Experiment gives Ta2B (I4/mcm) a volume of 13.56 Å³/atom (diffraction). Within PBEsol, ditantalum boride (Ta$_{2}$B) in #140 is found to have a volume of 13.4 Å³ per atom.
In experiments on LiFeSi2O6 (C2/c), the volume is 10.42 Å³/atom (298 K, diffraction). LiFeSi2O6 in C2/c was studied in rigid-ion Morse (force field) (remark: not the ground state), where its volume equals 10.2 Å³ per atom.
When Na4OBr2 (I4/mmm) is measured, the volume is 21.77 Å³/atom (diffraction). Within PBEsol, Na4OBr2 in I4/mmm is found to have a volume of 21.4 Å³ per atom.
MgZnTe$_{2}$ in #31 was studied in HSE06, where its volume equals 31.3 Å³ per atom.
Within MACE-MPA-0 (machine-learned potential), Ba2CuZn in R3m is found to have a volume of 38.5 Å³ per atom.
Within r²SCAN, In$_{5}$N$_{2}$As$_{2}$Sb in #160 is found to have a volume of 24.1 Å³ per atom.
Within PBEsol, CdAlAsS in #160 is found to have a volume of 23.5 Å³ per atom.
Within vdW-DF2, Mg$_{6}$Si$_{2}$SO in #12 (remark: doubtful: it relaxed to a cell whose proportions differ from the given one's by over 8%) is found to have a volume of 19.5 Å³ per atom.
Within HSE06, Ca$_{6}$CuPd$_{2}$Au$_{3}$ in #65 is found to have a volume of 23.5 Å³ per atom.
SrCaSe$_{3}$S in #39 was studied in SevenNet-l3i5 (machine-learned potential), where its volume equals 25.4 Å³ per atom.
KCaBrI$_{2}$ in #11 was studied in HSE06 (remark: doubtful: it relaxed to a cell whose proportions differ from the given one's by over 8%), where its volume equals 44.1 Å³ per atom.
SnGeSeTe in #160 was studied in r²SCAN, where its volume equals 28.2 Å³ per atom.
In the lab, As2Te3 (C2/m) shows a volume of 28.35 Å³/atom (300 K, diffraction). Within PET-MAD-S 1.6+D3(BJ) (machine-learned potential), beta-As2Te3 in R-3m is found to have a volume of 28.3 Å³ per atom.
Experiment gives SrZnO2 (Pnma) a volume of 13.90 Å³/atom (diffraction). Within r²SCAN, strontium zinc oxide (SrZnO$_{2}$) in #166 is found to have a volume of 18.9 Å³ per atom.
Within r²SCAN, HgZnSe$_{2}$ in #8 is found to have a volume of 25.9 Å³ per atom.
In experiments on ZnPbF6 (R-3), the volume is 13.86 Å³/atom (diffraction). Within r²SCAN, ZnPbF$_{6}$ in #148 is found to have a volume of 13.8 Å³ per atom.
Within r²SCAN, SrCa$_{3}$Cu$_{4}$ in #156 is found to have a volume of 27.6 Å³ per atom.
Within MACE-MPA-0 (machine-learned potential), Ac4O4Br3Cl in I4mm is found to have a volume of 23.0 Å³ per atom.
Within HSE06, LaYRu$_{2}$Pb$_{2}$Si$_{2}$ in #2 is found to have a volume of 21.5 Å³ per atom.
PdPtPTe$_{3}$ in #12 was studied in r2SCAN+D3(BJ)-ATM, where its volume equals 22.9 Å³ per atom.
Within MEAM (force field), Zr5Ag in P4/mmm is found to have a volume of 22.3 Å³ per atom.
Mn2CoNi12 in C2/m was studied in r²SCAN, where its volume equals 11.0 Å³ per atom.
Na$_{5}$HClF$_{3}$ in #8 was studied in r²SCAN, where its volume equals 14.5 Å³ per atom.
Within PET-MAD-S 1.6 (machine-learned potential), Y2Au2Zn3 in C2/m is found to have a volume of 19.6 Å³ per atom.
Within HISS, Ga$_{5}$SbAs$_{2}$Se$_{3}$ in #25 is found to have a volume of 24.8 Å³ per atom.
Pd$_{4}$Sn in #43 was studied in r²SCAN, where its volume equals 16.0 Å³ per atom.
ZnGa$_{2}$SeTe$_{3}$ in #1 was studied in PBEsol, where its volume equals 28.1 Å³ per atom.
Within MACE-MPA-0 (machine-learned potential), Rb4TeSSe4 in Cm is found to have a volume of 37.0 Å³ per atom.
Be2ZnTe3 in Cc was studied in HSE06, where its volume equals 24.4 Å³ per atom.
Rb2K2Cd2SnSi in Amm2 was studied in SCAN, where its volume equals 37.0 Å³ per atom.
La$_{2}$Ni$_{3}$Pd$_{4}$ in #69 was studied in r²SCAN, where its volume equals 17.0 Å³ per atom.
CaPtP in #187 was studied in r²SCAN, where its volume equals 19.9 Å³ per atom.